Computed values

Crystal; Symmetry; System; Theory; Remark; Result; expt.
orthorhombic Hf3GeO8; Pmmm; -; evGW@r2SCAN; -; theoretical minimum direct band gap 4.079 eV; -
trigonal K2RhO2F; P-3m1; -; PBEsol; -; "lowest optical phonon frequency at Γ (imaginary shown as negative) 102.7 cm⁻¹; lattice thermal conductivity at 300 K, averaged over x, y and z 10.77 W/mK; lattice thermal conductivity perpendicular to the c axis at 300 K 13.81 W/mK; c-axis lattice thermal conductivity at 300 K 4.681 W/mK; isotopically pure lattice thermal conductivity κ_pure at 300 K, averaged over x, y and z 10.90 W/mK; average high-frequency dielectric constant 5.176"; -
orthorhombic HfV3N4; Pmm2; in the unit cell of HfNb3N4; rSCAN; -; magnetization M 0.29 μ_B/atom; -
triclinic SICl; P1; -; rVV10; doubtful: it relaxed to a cell whose proportions differ from the given one's by over 8%; atomic volume 33.6 Å3/atom; -
rhombohedral La2PtAl3; R-3m; under an applied pressure of 0.5 GPa; r2SCAN; -; lowest optical phonon frequency at Γ (imaginary shown as negative) 82.79 cm⁻¹; -
NiAs-type AlP; P63/mmc; -; LDA; -; lowest optical phonon frequency at Γ (imaginary shown as negative) 189.1 cm⁻¹; -
monoclinic Ga2SeTe2; Cc; -1.5% biaxial strain parallel to (010); PBEsol; doubtful; "average high-frequency dielectric constant 10.19; long-wavelength index of refraction (isotropic average) 3.193"; -
cubic MgPd2Ag; Fm-3m; -; EAM (force field); without LO-TO splitting; highest optical phonon frequency at Γ 312 cm⁻¹; -
monoclinic GaAl2InPAs3; Pm; -; HISS; -; theoretical band gap 2.12 eV; -
tetragonal Y2BiO2; I4/mmm; +1.2% biaxial strain parallel to (100); SevenNet-l3i5 (machine-learned potential); -; atomic volume 21.0 Å3/atom; -
tetragonal Pd4PtAg4; I4/mmm; -; r2SCAN; -; lowest optical phonon frequency at Γ (imaginary shown as negative) 100.9 cm⁻¹; -
tetragonal K2ZnO2; I4/mmm; -; SevenNet-0 (machine-learned potential); without LO-TO splitting; highest optical phonon frequency at Γ 711 cm⁻¹; -
hcp Rh; P63/mmc; -; rMS-RPBEl; -; theoretical band gap 0.00 eV; Rh (Fm-3m): band gap = 0 eV (a metal, no gap)
cubic Sr2YFeO6; Fm-3m; -; HSEsol; not the ground state; theoretical band gap 2.17 eV; -
rhombohedral KDyTe2; R-3m; -; PBEsol; -; "longitudinal wave speed cL in a polycrystal 2.986 km/s; speed of sound (shear waves, polycrystal) 1.682 km/s; Debye temperature ΘD from the average sound velocity 171.3 K"; -
triclinic Bi4O7; P-1; -; r2SCAN; without LO-TO splitting; highest optical phonon frequency at Γ 650 cm⁻¹; -
tetragonal NaAgCdGeO4; I-4; in the unit cell of NaAgCdPbO4; SevenNet-l3i5 (machine-learned potential); without LO-TO splitting; highest optical phonon frequency at Γ 606 cm⁻¹; -
HfMoSi; Fmmm; -; HSE06; -; theoretical band gap 0.00 eV; -
tetragonal Pt2Sn; I4/mmm; -; PBEsol; -; "in-plane ρλ product 10.76 10⁻¹⁶ Ω m²; (ρλ)_c 7.702 10⁻¹⁶ Ω m²"; -
rhombohedral LuSc2Ga2N5; R-3m; -; PBEsol; without LO-TO splitting; highest optical phonon frequency at Γ 642 cm⁻¹; -
La3AuGa2; P4/mmm; -; HSE06; -; bulk elastic modulus 57 GPa; -
tetragonal InGaAl2N4; I-4; +1.5% biaxial strain parallel to (001); HSE06; -; theoretical band gap 3.20 eV; -
tetragonal Fe2PtPd; P4/mmm; -; SevenNet-l3i5 (machine-learned potential); without LO-TO splitting; highest optical phonon frequency at Γ 208 cm⁻¹; -
orthorhombic BaAuSi; Pmma; -; HSE06; doubtful: it includes the strain energy of another functional's geometry; formation energy from the elements -0.57 eV/atom; -
orthorhombic MgNiTh2N4; Pmm2; +1.5% shear, axes [001] and [100]; r2SCAN; -; lowest optical phonon frequency at Γ (imaginary shown as negative) 59.56 cm⁻¹; -
tetragonal Mg4SiGeO8; I-4; -; PBEsol; -; electron band mass 0.38 m0; -
monoclinic SrZn2F6; C2/m; -; r2SCAN; doubtful; direction-averaged hole mass mh (harmonic mean) 5.394 m0; -
TiNbW2N4; Amm2; -; r2SCAN+SOC; -; atomic volume 10.1 Å3/atom; -
trigonal NaHgBiF6; P3; -; r2SCAN; -; bulk elastic modulus 86 GPa; -
Sc6Se5S; P-62m; -; r2SCAN+rVV10; -; DOS within ~0.4 eV of EF 0.634 states/eV per atom; -
YAuTe2; R-3m; -; r2SCAN; -; "crystallographic density Dx 6.019 g/cm3; ⟨dNN⟩ 2.693 Å; unit-cell parameter a 4.531 Å; lattice constant c 25.19 Å"; -
orthorhombic Ga2Al3P3As2; Imm2; -; GFN1-xTB (tight binding); -; lowest optical phonon frequency at Γ (imaginary shown as negative) 67.25 cm⁻¹; -